{"formula": "In2TeSe", "sg": "R3m", "xc": "PET-MAD-S 1.6+D3(BJ) (machine-learned potential)", "Voigt–Reuss–Hill shear modulus [GPa]": 14.36, "Hill-averaged Young's modulus [GPa]": 36.56, "C11 [GPa]": 61.85, "C12 [GPa]": 19.98, "C13 [GPa]": 12.55, "C33 [GPa]": 37.19}
{"formula": "LaTiO2Te", "sg": "P4/mmm", "xc": "r2SCAN", "ΔE_f [eV/atom]": -2.06}
{"formula": "BaK₂S₂", "sg": "P3̄m1, #164", "xc": "LDA", "average volume per atom [Å³/atom]": 30.4}
{"formula": "T1-phase sodium niobate", "experiment": "NaNbO3 (Pbcm): volume 11.88 Å³/atom (diffraction)", "xc": "PET-MAD-S 1.6 (machine-learned potential)", "average volume per atom [Å³/atom]": 11.8}
{"formula": "MnCuP", "sg": "Pnma, #62", "xc": "optB86b-vdW", "average DOS within approximately ±0.4 eV of the Fermi level [states/eV per atom]": 0.506, "spin polarization near the Fermi level [%]": -32.94, "maximum site-projected spin moment [μB]": 1.206}
{"formula": "CrVO4-type iron vanadate", "experiment": "FeVO4 (P-1): ordered moment 4.51 μB (for Fe, the largest of three sites, along the ellipse's major axis, at 2 K, by neutron diffraction)", "xc": "PBEsol", "maximum site-projected spin moment [μB]": 3.785}
{"formula": "AuIn", "sg": "R-3m", "xc": "PBEsol", "average DOS within approximately ±0.2 eV of the Fermi level [states/eV per atom]": 0.357}
{"formula": "magnesium manganese silicate olivine", "xc": "PBE+U", "unit cell dimension a [Å]": 10.67, "lattice constant b [Å]": 6.195, "unit-cell edge length c [Å]": 4.836}
{"formula": "ScCdInO₄", "sg": "Imma, #74", "case": "uniaxial strain ε = +1.5% along [100]", "xc": "PBE", "longest center-to-vertex distance in the In coordination polyhedron [Å]": 2.228, "average Poisson strain [%]": -0.469}
{"formula": "silver iodide-IV", "case": "(001) biaxial strain, ε_∥ = +3%, ε_⊥ = 0", "xc": "GFN1-xTB (tight binding)", "remark": "doubtful: it relaxed to a cell whose proportions differ from the given one's by over 8%", "lowest q = 0 optical phonon frequency ν_opt (minus sign if imaginary) [cm-1]": -36.45}
{"formula": "Pt₃Zn₃AlSn", "sg": "Amm2, #38", "case": "under an applied pressure of 12 GPa", "xc": "r2SCAN+rVV10", "average DOS within approximately ±0.2 eV of the Fermi level [states/eV per atom]": 0.263}
{"formula": "SrGa₂H₂", "sg": "P3̄m1, #164", "experiment": "a = 4.393, c = 4.699 Å (diffraction)", "xc": "PBEsol", "ρ [g/cc]": 5.057, "average nearest-neighbor distance [Å]": 1.864, "unit cell dimension a [Å]": 4.354, "unit-cell edge length c [Å]": 4.581, "mean distance between the strontium site and the 6 closest atoms [Å]": 2.552}
{"formula": "HfVMn", "sg": "Imma, #74", "case": "uniaxial strain ε = -2% along [001]", "xc": "PET-OMat-S (machine-learned potential)", "average volume per atom [Å³/atom]": 15.1}
{"formula": "Hf5Al2C3", "sg": "R-3m", "xc": "rSCAN", "remark": "doubtful: it includes the strain energy of another functional's geometry", "ΔE_f [eV/atom]": -0.92}
{"formula": "InGaAlSb₃", "sg": "Cc, #9", "xc": "r2SCAN", "ΔE_f [eV/atom]": -0.24}
{"formula": "KAl2Ga", "sg": "F-43m", "xc": "PBEsol", "compression modulus [GPa]": 39}
{"formula": "Rb3K3Au2O2", "sg": "P-4m2", "case": "+2.4% uniaxial strain along [110]", "xc": "PBE0@PBE", "calculated direct band gap [eV]": 2.288}
{"formula": "germanium telluride (GeTe)", "case": "free-standing 2D crystal", "xc": "rev-vdW-DF2", "remark": "doubtful", "electron effective mass [mₑ]": 0.12}
{"formula": "wurtzite magnesium oxide", "case": "(0001) biaxial strain, ε_∥ = +2.25%, ε_⊥ = 0", "xc": "rigid-ion Morse (force field)", "strain energy [meV per atom]": 10.36, "half-trace of the in-plane stress tensor (compression negative) [GPa]": 5.809}
{"formula": "W3MoSe8", "sg": "Imm2", "case": "-1.6% biaxial strain in the (010) plane", "xc": "GFN1-xTB (tight binding)", "calculated band gap [eV]": 1.26}
{"formula": "GaAlAsSb", "sg": "P3m1, #156", "case": "(0001) plane strained biaxially by +2%", "xc": "PET-OMAD-S (machine-learned potential)", "remark": "without LO-TO splitting", "highest-frequency Γ mode without LO–TO splitting [cm-1]": 304}
{"formula": "GeSi₃O₈", "sg": "P3, #143", "case": "(0001) plane strained biaxially by -1.2%", "xc": "rigid-ion Morse (force field)", "strain energy [meV per atom]": 2.138, "half-trace of the in-plane stress tensor (compression negative) [GPa]": -1.496}
{"formula": "RuCo", "sg": "R3̄m, #166", "xc": "WC", "remark": "not the ground state", "net magnetic moment μ [μB per atom]": 0.42}
{"formula": "wurtzite aluminum antimonide", "xc": "r2SCAN+D3(BJ)", "remark": "doubtful: it includes the strain energy of another functional's geometry", "energy relative to zinc blende [meV per atom]": 8.42}